When NbKSe3 (Cmc21, No. 36) is calculated with r²SCAN+rVV10, the formation energy from the elements is -1.1 eV per atom.
When Hf4Os5Ga (R-3m) is calculated with GGA-PBE, the formation energy from the elements is -0.5 eV per atom.
When YCrAc2O6 (P21/c) is calculated with r²SCAN+U, the formation energy from the elements is -3.5 eV per atom.
When LuNaCl4 (P2/c, No. 13) is calculated with GGA-PBE, the formation energy from the elements is -2.1 eV per atom.
We ran r²SCANh on HfZnTeO6 (P42nm, No. 102) and found that its formation energy from the elements is -2.1 eV per atom.
We ran r²SCAN+rVV10 on Ga2Mn2Se5 (P-3m1, No. 164) and found that its formation energy from the elements is -0.8 eV per atom.
When Cs3Ho2F9 (R3m) is calculated with r²SCAN, the formation energy from the elements is -3.8 eV per atom.
We ran r²SCAN on lanthanum copper oxyselenide (P4/nmm, No. 129) and found that its formation energy from the elements is -2.2 eV per atom.
We ran r²SCAN+U on Mn4La2Ba2O11 (I4/mmm, No. 139) and found that its formation energy from the elements is -2.8 eV per atom.
When Cs2CeGaI6 (Fm-3m) is calculated with r²SCAN+U, the formation energy from the elements is -1.5 eV per atom.
We ran r²SCAN+rVV10 on Rb2TeSe2 (Cmc21) and found that its formation energy from the elements is -1.0 eV per atom.
When rock-salt RbBr (Fm-3m) is calculated with r²SCAN, the formation energy from the elements is -2.0 eV per atom. In experiments on RbBr (Fm-3m), the formation enthalpy is -394.6 kJ/mol (cubic, 298 K).
When Ga4LuYb (Pmmn, No. 59) is calculated with r²SCAN, the formation energy from the elements is -0.6 eV per atom.
We ran r²SCAN on gamma-FeO(OH) (Cmc21) and found that its formation energy from the elements is -1.4 eV per atom. Experiment gives it a formation enthalpy of -549.6 kJ/mol (at 298 K, by acid-solution calorimetry).
When CrGeO4H (Pm, No. 6) is calculated with r²SCAN+U, the formation energy from the elements is -1.9 eV per atom.
When PtGd2BaO5 (P4/mbm, No. 127) is calculated with r²SCAN, the formation energy from the elements is -2.9 eV per atom.
We ran r²SCAN on FeNbGe (Pnma, No. 62) and found that its formation energy from the elements is -0.4 eV per atom.
When vacancy-ordered double perovskite rubidium hexachlorohafnate is calculated with HSEsol, the formation energy from the elements is -2.2 eV per atom.
When Au2Pd3Rb8O6 (Pmmm, No. 47) is calculated with r²SCAN, the formation energy from the elements is -0.8 eV per atom.
We ran GGA-PBE on CrNiF6 (R-3, No. 148) and found that its formation energy from the elements is -2.2 eV per atom.
We ran r²SCAN+rVV10 on TaHf2MgN5 (Cm, No. 8) and found that its formation energy from the elements is -1.6 eV per atom.
We ran r²SCAN+U on V3FeO8 (Cm, No. 8) and found that its formation energy from the elements is -2.2 eV per atom.
When SnPdU (P63/mmc, No. 194) is calculated with r²SCAN, the formation energy from the elements is -0.6 eV per atom.
When caesium auride (Cmcm, No. 63) is calculated with GGA-PBE, the formation energy from the elements is -0.3 eV per atom.
When Na3AlF6 (Fm-3m) is calculated with r²SCAN0, the formation energy from the elements is -3.4 eV per atom. When Na3AlF6 (cryolite, monoclinic, P21/c) is measured, the formation enthalpy is -3297 kJ/mol (298 K).
When TlPb2BiO4 (P4/nmm) is calculated with r²SCAN+rVV10, the formation energy from the elements is -1.1 eV per atom.
We ran r²SCAN+U on MoZrBa2O6 (P42/mmc, No. 131) and found that its formation energy from the elements is -3.2 eV per atom.
We ran GGA-PBE on AgCs3S (Pm-3m, No. 221) and found that its formation energy from the elements is -0.5 eV per atom.
When RuLaCa2O6 (Cmc21, No. 36) is calculated with r²SCAN, the formation energy from the elements is -2.5 eV per atom.
We ran r²SCANh on KAs3O4Cl2 (P1) and found that its formation energy from the elements is -1.3 eV per atom.
When Hg2CaCl6 (Pnnm, No. 58) is calculated with r²SCAN+rVV10, the formation energy from the elements is -1.5 eV per atom.
We ran r²SCAN on PtCeSr2O6 (C2/m, No. 12) and found that its formation energy from the elements is -2.6 eV per atom.